Computed values

[HSE06 hybrid DFT] Ca2AlTaO6 [Fm-3m], on the lattice of Sr2AlTaO6: theoretical smallest direct gap = 5.130 eV, median energy of the optical transitions = 10.28 eV
[HSE06+D3(BJ)] 1T-TiTe2, -2% (11-20) biaxial strain: volume = 24 Å³ per atom [measured: unstrained TiTe2 (P-3m1): volume 26.76 Å³/atom (diffraction)]
[LDA+U] PuCl3 [P63/mmc, hexagonal]: largest spin moment on one atom = 4.737 μB
[vdW-DF3-opt1] MgZnSeTe [R3m]: lowest optical phonon at the zone centre (negative if imaginary) = 39.41 cm⁻¹
[r2SCAN meta-GGA] Al3Ir7 [C2/m, monoclinic]: energy of formation = -0.5 eV per atom
[r2SCAN meta-GGA] ordered Sn0.2Si0.8 [I41/amd, tetragonal], in the unit cell of GeSi4: bulk modulus = 122 GPa
[DFT (PBEsol)] PbCs2O2 [P-1, triclinic]: volume = 28 Å³ per atom
[PET-OMat-S (machine-learned potential)] La2SbSe [Fd-3m, cubic]: bulk modulus = 59 GPa
[rev-vdW-DF2] Ge2PtSe2Te2 [C2/m, monoclinic]: volume = 25 Å³ per atom
[DFT-LDA] Hf2Zr2S5Se3 [Pm]: theoretical smallest direct gap = 0.462 eV
[DFT (PBEsol)] SnZrSi2O8 [I-4, tetragonal], -3% (001) biaxial strain (remark: doubtful): hole mass (harmonic mean over directions) = 1.569 m_e
[DFT-LDA] ordered Sn0.75Si0.75Ge0.5C [Cm, monoclinic], -0.8% (001) biaxial strain: theoretical band gap = 0.0 eV
[vdW-DF2] Al6N5Sb [R3, rhombohedral]: hole mass (harmonic mean over directions) = 0.649 m_e, shear modulus (Hill average) = 75.25 GPa, Young's modulus (Hill average) = 187.2 GPa, elastic constant C11 = 234.1 GPa, elastic constant C12 = 78.20 GPa
[r2SCAN meta-GGA] Ge [Ia-3]: volume = 21 Å³ per atom [measured: Ge (Fd-3m): volume 22.63 Å³/atom (diffraction)]
[DFT-LDA] ordered Cd0.5Hg0.5S0.75Se0.25 [Pm, monoclinic], -2.25% (010) biaxial strain: volume = 24 Å³ per atom
[DFT (PBEsol)] GaTlHf6N [F-43m, cubic]: volume = 18 Å³ per atom
[r2SCAN meta-GGA] SnIn5Sb2AsTe [P1, triclinic], (001)-plane biaxial strain: +3%, cell clamped out of plane: mean distance to the nearest neighbour = 2.803 Å, shortest distance from Sb to its first shell of neighbours = 2.882 Å, longest distance from Sb to its first shell of neighbours = 2.932 Å
[HSE06+D3(BJ)] Au2SnBr8 [P-1, triclinic] (remark: doubtful: it includes the strain energy of another functional's geometry): energy of formation = -0.4 eV per atom
[DFT (PBEsol)] MnPt5Co6 [Cmmm]: net moment = 1.3 μB per atom
[SOGGA] Sn3TiS7Te [P3m1, trigonal]: density of states within about 0.4 eV of the Fermi level = 0.295 states/eV per atom
[r2SCAN meta-GGA] Cs3PSeS2 [Cc]: volume = 36 Å³ per atom
[rVV10] C3H6Cl6Si3 [P-1, triclinic], under 2 GPa pressure: hole mass (harmonic mean over directions) = 2.780 m_e
[r2SCAN meta-GGA] InB3N4 [Amm2, orthorhombic] (remark: doubtful): energy of formation = -0.5 eV per atom
[r2SCAN meta-GGA] VZr8 [I4/mmm, tetragonal], +1.5% (001) biaxial strain: volume = 22 Å³ per atom
[r2SCAN meta-GGA] LuScLa2O6 [Pm, monoclinic] (remark: doubtful): hole mass (harmonic mean over directions) = 2.752 m_e
[r2SCAN+rVV10] CuNiSr2 [P63/mmc, hexagonal]: density of states within about 0.2 eV of the Fermi level = 0.750 states/eV per atom
[HSEsol] ScGeBiTe4, free-standing 2D crystal: theoretical smallest direct gap = 1.244 eV, hole mass (harmonic mean over directions) = 0.388 m_e
[PBEsol+DMFT] ordered Hf0.5Ti0.5ZrO [P1, triclinic], under 3 GPa pressure: largest lasting moment of a d shell in the paramagnet = 0.090 μB, largest instantaneous moment of a d shell = 1.509 μB, mass enhancement of the quasiparticles = 1.072
[HSE06 hybrid DFT] In2Ir3Sc2 [R3m, rhombohedral]: energy of formation = -0.7 eV per atom
[DFT (PBEsol)] ordered SrTe0.75S0.25 [Pm-3m, cubic]: volume = 34 Å³ per atom
[GFN1-xTB (tight binding)] ordered Si0.5Sn0.5 [P63mc, hexagonal]: shear modulus (Hill average) = 22.47 GPa, Young's modulus (Hill average) = 60.31 GPa, elastic constant C11 = 92.54 GPa, elastic constant C12 = 51.46 GPa, elastic constant C13 = 40.68 GPa, elastic constant C33 = 122.4 GPa
[DFT (PBEsol)] In2Pu [Fd-3m, cubic]: lattice constant a = 8.382 Å, density = 10.69 g/cm³, mean distance to the nearest neighbour = 3.134 Å